First-principles data

r2SCAN meta-GGA gives rock-salt calcium monoselenide (+1.5% [111] uniaxial strain, lateral dimensions fixed) a theoretical E_g^dir of 3.440 eV. Measurements on unstrained CaSe (NaCl structure, Fm-3m) find a smallest direct gap of 4.9 eV (2 K, at X).
HSE06 hybrid DFT gives the indium aluminum oxide InAlO3 in R3m, no. 160 a theoretical E_g^dir of 4.159 eV.
DFT-LDA gives HgZn2SeTe2 in Imm2, no. 44 (-0.5% [010] uniaxial strain) (remark: doubtful: the gap is so narrow that the bands may be crossed or inverted) a theoretical E_g^dir of 0.048 eV.
HSE12+SOC gives Zn5S2Se2Te in R3m (-1.5% biaxial strain in the (10-10) plane) a theoretical E_g^dir of 1.304 eV, an E(ε) − E(0) of 3.858 meV atom⁻¹ and an average in-plane normal stress (+ tensile, − compressive) of -1.824 GPa.
r2SCAN+rVV10+SOC gives the potassium calcium cadmium antimonide K2CaCdSb2 in P-4m2, no. 115 (-1.2% [100] uniaxial strain) a theoretical E_g^dir of 0.975 eV.
DD-RSH-CAM predicts that tetraarsenic triselenide (As4Se3) in Pnma, no. 62 has a theoretical E_g^dir of 2.324 eV.
rev-vdW-DF2 gives AlB2N3 in Cm (at 10 GPa) a theoretical E_g^dir of 3.229 eV.
HSE06 hybrid DFT predicts that Zn3SiGe2P6 in C2, no. 5 has a theoretical E_g^dir of 1.292 eV.
r2SCAN meta-GGA predicts that the lithium gold oxide LiAuO2 in Cmcm, no. 63 has a theoretical E_g^dir of 1.678 eV.
DD-r2SCANH gives aluminum orthoarsenate (AlAsO4) in I-4, no. 82 (+1% (001) biaxial strain) a theoretical E_g^dir of 9.394 eV.
HISS gives CdZn2S2Se in C222, no. 21 (+1% (001) biaxial strain) a theoretical E_g^dir of 2.376 eV, an E(ε) − E(0) of 1.525 meV atom⁻¹ and an average in-plane normal stress (+ tensile, − compressive) of 1.202 GPa.
LDA (VWN) gives NaK2OCl in P4/mbm, no. 127 a theoretical E_g^dir of 1.240 eV.
WC predicts that SrBaNBr in R-3m, no. 166 has a theoretical E_g^dir of 1.444 eV.
r2SCAN0 predicts that Ga2AlPAs2 in I-4m2 has a theoretical E_g^dir of 3.098 eV.
HSE06 hybrid DFT gives Ga2Sb2TeS3Se2 in P1, no. 1 a theoretical E_g^dir of 2.146 eV.
HSE06 hybrid DFT predicts that Bi2As2STe5 in R3m, no. 160 has a theoretical E_g^dir of 0.723 eV.
r2SCAN+rVV10 predicts that Sn2PtS3Se3 in P3m1, no. 156 (-1.2% [0001] uniaxial strain) has a theoretical E_g^dir of 1.427 eV.
GW (G₀W₀@PBE) gives strontium acetylide (SrC2) in P4_2/mnm, no. 136 a theoretical E_g^dir of 4.614 eV.
HSE06 hybrid DFT predicts that CdHg3SSeTe2 in Cm has a theoretical E_g^dir of 0.295 eV and a directionally averaged hole effective mass (harmonic mean) of 0.079 m_e.
GGA-PBEsol gives CaSnSSe in Pmm2, no. 25 (lattice parameters set to SrSnSSe values) a theoretical E_g^dir of 0.398 eV.
r2SCAN meta-GGA predicts that Mg4Zn2S3Se3 in P3m1, no. 156 has a theoretical E_g^dir of 2.647 eV.
HSE06 hybrid DFT gives orthorhombic indium(II) sulfide in Pnnm, no. 58 a theoretical E_g^dir of 2.344 eV. Experiment gives it a smallest direct gap of 2.58 eV (orthorhombic, single crystal, 10 K, optical absorption).
TPSS predicts that HIrS2 in R3m has a theoretical E_g^dir of 1.699 eV.
SCAN+rVV10 predicts that silicon(IV) oxide (SiO2) in I-42d, no. 122 has a theoretical E_g^dir of 6.467 eV. In experiments on SiO2 (P42/mnm), the optical gap is 8.75 eV (single crystal, 290 K, optical absorption threshold).
B3LYP gives CaMgAsCl in R-3m, no. 166 a theoretical E_g^dir of 3.794 eV.
HSE06 hybrid DFT gives 3R-copper indium oxide (-0.75% [11-20] uniaxial strain) a theoretical E_g^dir of 2.650 eV, an E(ε) − E(0) of 0.365 meV atom⁻¹ and a σ_uniaxial (tensile > 0) of -1.136 GPa.
revPBE0 gives MgZnCuInS4 in I-4 (+4.5% shear strain between [001] and [110]) a theoretical E_g^dir of 2.926 eV.
DFT-LDA predicts that Mg2Sn2P3As in C2, no. 5 has a theoretical E_g^dir of 1.080 eV.
DSH predicts that K3TeF in Pm-3m, no. 221 has a theoretical E_g^dir of 4.350 eV.
M05-2X predicts that theta-aluminum(III) oxide (-1.5% [010] uniaxial strain, lateral dimensions fixed) has a theoretical E_g^dir of 10.73 eV. When unstrained Al2O3 (α (sapphire), R-3c) is measured, the band gap is 8.8 eV.
r2SCANh gives scheelite-type calcium molybdenum oxide (+0.5% (110) biaxial strain) a theoretical E_g^dir of 4.812 eV. As measured, unstrained CaMoO4 (I41/a) has a band gap of 4.76 eV (single crystal, optical absorption edge).
TPSSh predicts that Al2AsSb in R3m (+3% uniaxial strain along [0001]) has a theoretical E_g^dir of 1.081 eV.